Simulation summary

We ran HSEsol on K8Se3S (Pm-3m) and found that its calculated band gap is 3.08 eV.

We ran PBE on alpha-Sn (Fd-3m) and found that its density of states within about 0.2 eV of the Fermi level is 0.065 states/eV per atom.

In the lab, YS (Fm-3m) shows a volume of 20.65 Å³/atom (diffraction). We ran LDA on NaCl-type YS and found that its volume is 19.9 Å³/atom.

When tetragonal RbLiS (P4/nmm) is calculated with GW (G0W0 from PBE), the calculated band gap is 4.62 eV.